Simulation summary

PBEsol run on Pd3Se4 (C2/m) finished: formation enthalpy = -0.3 eV atom⁻¹
rMS-RPBEl run on Al₄Pt₅Cu₃Ru₂ (Amm2, #38) (remark: doubtful: it includes the strain energy of another functional's geometry) finished: formation enthalpy = -0.3 eV atom⁻¹
rVV10 run on BiPdAs (P2₁3, #198) (remark: doubtful: it includes the strain energy of another functional's geometry) finished: formation enthalpy = -0.2 eV atom⁻¹
HSE06 run on Ca3Sb2P (P63) (remark: doubtful: it includes the strain energy of another functional's geometry) finished: formation enthalpy = -1.0 eV atom⁻¹
SG4 run on Al₃PdSr₃Ge₂ (P-62m, #189) finished: formation enthalpy = -0.5 eV atom⁻¹
optB86b-vdW run on La₃P₂S (P-3m1, #164) (remark: doubtful: it includes the strain energy of another functional's geometry) finished: formation enthalpy = -1.9 eV atom⁻¹
SevenNet-0 (machine-learned potential) run on CrTiHfSi₂ (Cmmm, #65) (remark: doubtful: it relaxed to a cell whose proportions differ from the given one's by over 8%) finished: formation enthalpy = -0.7 eV atom⁻¹
r²SCAN+SOC run on HfMoGe (Pnma) (remark: doubtful: it includes the strain energy of another functional's geometry) finished: formation enthalpy = -0.6 eV atom⁻¹
BEEF-vdW run on AgBa₅ (P4/mmm, #123) (remark: doubtful: it includes the strain energy of another functional's geometry) finished: formation enthalpy = -0.1 eV atom⁻¹
r²SCAN run on Sr₄Po₃S (Pm-3m, #221) finished: formation enthalpy = -1.9 eV atom⁻¹
HSE06 run on Ni₂Pt₇Co₂Fe₃ (P4/mmm, #123) finished: formation enthalpy = -0.5 eV atom⁻¹
PBEsol run on PtAuAg2 (R-3m) finished: formation enthalpy = 0.0 eV atom⁻¹
HSE06 run on WNb (Amm2, #38) (remark: doubtful: it includes the strain energy of another functional's geometry) finished: formation enthalpy = 0.0 eV atom⁻¹
r²SCAN run on Ga₃ZnMo₂Ta₄ (Amm2, #38) finished: formation enthalpy = -0.2 eV atom⁻¹
PBEsol run on yttrium aluminum garnet (YAG) finished: formation enthalpy = -3.3 eV atom⁻¹; vs expt.: formation enthalpy = -7177 kJ/mol (298 K, calorimetry)
LDA run on Al₅NiRu₄ (P4/mmm, #123) (remark: doubtful: it includes the strain energy of another functional's geometry) finished: formation enthalpy = -0.7 eV atom⁻¹
PBEsol run on PtLa₂Si (P2₁/m, #11) finished: formation enthalpy = -0.9 eV atom⁻¹
r²SCAN run on ZnBeTe₂ (I-42d, #122) finished: formation enthalpy = -0.5 eV atom⁻¹
r²SCAN run on HgInAu₅AgMg₄ (P2/m, #10) finished: formation enthalpy = -0.4 eV atom⁻¹
r²SCAN+D3(BJ) run on AlGa₇Te₃Se₅ (P3m1, #156) finished: formation enthalpy = -0.6 eV atom⁻¹
PBEsol run on MgRbSb (P4/nmm, #129) finished: formation enthalpy = -0.6 eV atom⁻¹
WC run on Sc4In2O (I4/mmm) (remark: doubtful: it includes the strain energy of another functional's geometry) finished: formation enthalpy = -1.2 eV atom⁻¹
PET-OMat-S (machine-learned potential) run on Hg₂ZnSnS₄ (P-42m, #111) finished: formation enthalpy = -0.3 eV atom⁻¹
HSE06 run on GaCoSc₂ (Fm-3m, #225) (remark: not the ground state; doubtful: it includes the strain energy of another functional's geometry) finished: formation enthalpy = -0.6 eV atom⁻¹
HSE06 run on Sn₂Cu₄Hf₄Si₂As₃P (Fmm2, #42) (remark: doubtful: it includes the strain energy of another functional's geometry) finished: formation enthalpy = -0.5 eV atom⁻¹
HSE06 run on Cu₂AgPS₄ (Pmn2₁, #31) finished: formation enthalpy = -0.4 eV atom⁻¹
r²SCAN run on zirconium titanate (Cm, #8) finished: formation enthalpy = -3.5 eV atom⁻¹; vs expt.: ZrTiO4 (Pbcn): formation enthalpy = -2024.1 kJ/mol, or -3.4964 eV/atom (298 K)
r²SCAN run on SnSc₂N (R-3m, #166) finished: formation enthalpy = -1.4 eV atom⁻¹
PBEsol run on GaPdMg₃ (Pmmn, #59) finished: formation enthalpy = -0.4 eV atom⁻¹
r²SCAN run on HfZr2Ti2N5 (Immm) finished: formation enthalpy = -1.9 eV atom⁻¹
SCAN+rVV10 run on CuCoHf₂Ge₂ (P3m1, #156) (remark: doubtful: it includes the strain energy of another functional's geometry) finished: formation enthalpy = -0.7 eV atom⁻¹
PBEsol+D3(BJ) run on Al₇P₃As₄ (Cm, #8) (remark: doubtful: it includes the strain energy of another functional's geometry) finished: formation enthalpy = -0.4 eV atom⁻¹